crystal  symmetry  case  method  mean atomic volume [Å³ per atom]  observed
SnLiS3  P4mm, No. 99  -  DFT-PBE  25.5  -
InAl2GaO6  Cm, No. 8  -  MACE-MPA-0 (machine-learned potential)  11.0  -
Ni8GeSi3  Pm, No. 6  -3.6% uniaxial strain parallel to [001]  DFT-PBEsol  10.7  -
VZrBa2O6  P4/mmm, No. 123  -  DFT-PBE  13.7  -
Cd2Ba3Sb4  C2/m, No. 12  -1% uniaxial strain parallel to [010]  PET-OMat-S (machine-learned potential)  36.0  unstrained Cd2Ba3Sb4 (C2/m): volume 34.31 Å³/atom (120 K, diffraction)
hexagonal CdTe  -  -  PET-OMAD-S (machine-learned potential)  34.3  CdTe (F-43m): volume 34.01 Å³/atom (diffraction)
MoNbN2  P-6m2, No. 187  (0001) biaxial strain, ε = +2%  DFT-PBE  10.7  -
Zr3Si3P8  P-6, No. 174  under 5 GPa pressure  DFT-r2SCAN  18.6  -
wurtzite AlN  P63mc  -0.5% biaxial strain in the (10-10) plane  PW91  10.6  unstrained AlN (P63mc): volume 10.43 Å³/atom (diffraction)
TiSO5  Pnma, No. 62  (100) biaxial strain, ε = +0.8%  PET-OMAD-S (machine-learned potential)  13.9  unstrained TiSO5 (Pnma): volume 12.95 Å³/atom (298 K, diffraction)
Co4SiGe3  R3, No. 146  -  SevenNet-l3i5 (machine-learned potential)  12.1  -
wurtzite GaN  -  +2% uniaxial strain parallel to [1-100]  WC  11.5  unstrained GaN (P63mc): volume 11.52 Å³/atom (diffraction)
CaGe2  I4/mmm  -  DFT (LDA)  20.9  -
WSSe  P-6m2  -  rVV10  19.9  -
BiNaS2  Cccm, No. 66  -  DFT-PBEsol  23.1  -
AgLiS  Cmcm  -2% biaxial strain in the (010) plane  PBE+D3(BJ)  17.1  -
B1 ScN  -  -  DFT-PBEsol  11.1  volume 10.94 Å³/atom (diffraction)
AlI  C2/m, No. 12  -  rev-vdW-DF2  31.4  -
VPrO3  Pm-3m, No. 221  -  SevenNet-l3i5 (machine-learned potential)  12.2  volume 11.77 Å³/atom (diffraction)
VTiNb2Si4  Pmm2, No. 25  -  DFT-PBEsol  14.7  -
Fe3Co3Pb2C2  Pmmm  +1.5% biaxial strain in the (100) plane  SevenNet-0 (machine-learned potential)  12.2  -
Cd3S2Te  P3m1, No. 156  -  DFT-PBEsol  27.7  -
Ni2YSi2  I4/mmm, No. 139  (001) biaxial strain, ε = +0.75%  MACE-MPA-0 (machine-learned potential)  15.3  unstrained Ni2YSi2 (I4/mmm): volume 14.97 Å³/atom (diffraction)
MgTaNbO6  P-421m  -  MACE-MPA-0 (machine-learned potential)  11.8  -